When orthorhombic Ba<sub>3</sub>Er<sub>2</sub>P<sub>4</sub>S<sub>16</sub> (Pbcn) is calculated with r2SCAN+D3 (remark: 4f levels left out), the theoretical E<sub>g</sub> is 2.7 eV.
We ran rev-vdW-DF2 on cubic Laves phase lanthanum dialuminide (Fd-3m) and found that its elastic constant C<sub>33</sub> is 142 GPa, its elastic constant C<sub>44</sub> is 41.1 GPa and its elastic constant C<sub>66</sub> is 41.1 GPa.
When tetragonal bismuth oxyselenide (I4/mmm) is calculated with DFT-PBE, the lattice constant a is 3.928 Å and the unit-cell parameter c is 12.414 Å. As measured, Bi2O2Se (I4/mmm) has a = 3.88, c = 12.16 Å (tetragonal layered).
We ran DFT-HSE06 on rutile germanium oxide and found that its theoretical min. direct gap is 3.82 eV. In experiments on it, the band gap is 4.68 eV (rutile).
When ScF3 (Pm-3m) is calculated with PBE+D3, the elastic constant C<sub>33</sub> is 241 GPa, the elastic constant C<sub>44</sub> is 18.1 GPa and the elastic constant C<sub>66</sub> is 18.1 GPa.
When AlB2-type chromium diboride is calculated with AM05, the μ<sub>spin</sub>(Cr) is 0.86 Bohr magnetons. In the lab, it shows an ordered moment of 0.5 μB (for Cr, in a cycloidal order, by neutron scattering, on a very thin sample).
We ran RPBE on Zn2Mo3O8 (P63mc) and found that its theoretical min. direct gap is 1.71 eV. In experiments on Zn2Mo3O8 (P63mc), the smallest direct gap is 1.9 eV (single crystal, photoelectrochemical photocurrent spectrum).
When Fe2CoGa (F-43m) is calculated with RPBE, the magnetic moment per atom is 1.4 μB per atom. When Fe2CoGa (L2_1, Fm-3m) is measured, the saturation moment per atom is 1.27 μB.
When tetragonal K<sub>3</sub>NaSn<sub>3</sub>Se<sub>8</sub> (P4/nbm) is calculated with vdW-DF3-opt2, the formation energy per atom is -0.8 eV atom⁻¹.
When orthorhombic nickel monoboride (Cmcm) is calculated with r2SCANh, the lattice constant a is 2.909 Å, the lattice parameter b is 7.288 Å and the unit-cell parameter c is 2.949 Å. Experiment gives it a = 2.925, b = 7.396, c = 2.966 Å (diffraction, on the paper's own axes).
When cubic perovskite barium iridate is calculated with AM05, the lattice constant a is 4.005 Å. In experiments on it, a = 4.101 Å (diffraction).
When monoclinic aluminum trichloride (C2/m) is calculated with PBE0, the theoretical E<sub>g</sub> is 7.7 eV.
When Cu3Au-type HfRh<sub>3</sub> is calculated with HSEsol, the lattice constant a is 3.872 Å. Experimentally, HfRh3 (Pm-3m) has a = 3.912 Å (Cu3Au type).
When cotunnite-type barium iodide is calculated with PET-MAD (a learned potential that was trained on r2SCAN), at its own relaxed structure and not DFT's, the volume is 43 A^3/atom. In experiments on it, the volume is 42.18 Å³/atom (diffraction).
We ran revPBE on zircon-type thulium orthophosphate and found that its shear modulus (isotropic average) is 63.4 GPa, its Young's modulus (isotropic average) is 163 GPa, its effective isotropic Poisson ratio is 0.288, its elastic constant C<sub>11</sub> is 227 GPa, its elastic constant C<sub>12</sub> is 25.4 GPa and its elastic constant C<sub>13</sub> is 90.5 GPa. Experimentally, it has a Young's modulus of 162 GPa (polycrystal, 98% dense) and a Poisson's ratio of 0.303 (polycrystal, 98% dense).
When tetragonal SrMg<sub>3</sub>SiN<sub>4</sub> (I4<sub>1</sub>/a) is calculated with B3LYP, the lattice constant a is 11.592 Å and the unit-cell parameter c is 13.561 Å. Measurements on SrMg3SiN4 (I41/a) find a = 11.495, c = 13.512 Å (293 K, diffraction).
When RbTi2(PO4)3 (R-3c) is calculated with revPBE+D3, the elastic constant C<sub>33</sub> is 219 GPa, the elastic constant C<sub>44</sub> is 79.6 GPa and the elastic constant C<sub>66</sub> is 46.8 GPa.
We ran vdW-DF-cx on monoclinic Tl<sub>2</sub>Hg<sub>3</sub>Se<sub>4</sub> (C2/c) and found that its lattice constant a is 11.924 Å, its lattice parameter b is 7.006 Å, its unit-cell parameter c is 13.119 Å and its β angle is 116.82 °.
We ran optB86b-vdW on cubic silver(I) molybdate and found that its theoretical min. direct gap is 1.91 eV. Experimentally, Ag2MoO4 (Fd-3m) has an optical gap of 3.38 eV (the highest of five samples, the lowest being 3.30 eV, at an unstated temperature, by diffuse reflectance, on a powder).
We ran HSEsol on zircon-type neodymium vanadate (remark: 4f levels left out) and found that its theoretical E<sub>g</sub> is 4.6 eV. In the lab, NdVO4 (I41/amd) shows a band gap of 3.72 eV (optical absorption).
We ran PBE0 on A-type lanthanum(III) oxide and found that its elastic constant C<sub>33</sub> is 138 GPa, its elastic constant C<sub>44</sub> is 63.5 GPa and its elastic constant C<sub>66</sub> is 44.3 GPa.
When SrHI3O9 (P21/c) is calculated with r2SCANh, the theoretical min. direct gap is 4.54 eV.
We ran rVV10 on Ti2Ga (P63/mmc) and found that its μ<sub>spin</sub>(Ti) is 0.00 Bohr magnetons.
When monoclinic FeTe<sub>2</sub>O<sub>5</sub>Br (P2<sub>1</sub>/c) is calculated with B3LYP, the theoretical E<sub>g</sub> is 2.9 eV.
When cubic perovskite cesium trichlorostannate is calculated with SCAN, the lattice constant a is 5.550 Å. As measured, it has a = 5.589 Å (powder XRD).
When rock-salt CaSe (Fm-3m) is calculated with revTPSS, the formation energy per atom is -2.2 eV atom⁻¹. When it is measured, the formation enthalpy is -368.2 kJ/mol (single crystal, 298 K).
We ran revTPSS on perovskite potassium magnesium trifluoride and found that its formation energy per atom is -3.3 eV atom⁻¹.
We ran r2SCAN+rVV10 on cubic TiFe (Pm-3m) and found that its μ<sub>spin</sub>(Ti) is 0.00 Bohr magnetons and its μ<sub>spin</sub>(Fe) is 0.00 Bohr magnetons.
We ran DFT-r2SCAN on dreyerite (bismuth orthovanadate) and found that its cohesive energy (E<sub>c</sub>) is 5.17 eV atom⁻¹.
We ran r2SCAN+rVV10 on cubic Ca<sub>3</sub>Cr<sub>2</sub>Si<sub>3</sub>O<sub>12</sub> (Ia-3d) and found that its bulk elastic modulus is 166 GPa. In experiments on it, the bulk modulus is 155 GPa (uvarovite, powder, 298 K, Birch fit with B' fixed at 5, high-pressure X-ray diffraction).
When monoclinic K<sub>2</sub>CuGa<sub>3</sub>Se<sub>6</sub> (C2/c) is calculated with optB88-vdW, the formation energy per atom is -0.8 eV atom⁻¹.
When chalcopyrite copper indium sulfide (I-42d) (single point on the r2SCAN geometry) is calculated with LC-ωPBE, the theoretical min. direct gap is 5.90 eV. Experimentally, CuInS2 (I-42d) has a band gap of 1.5 eV (chalcopyrite).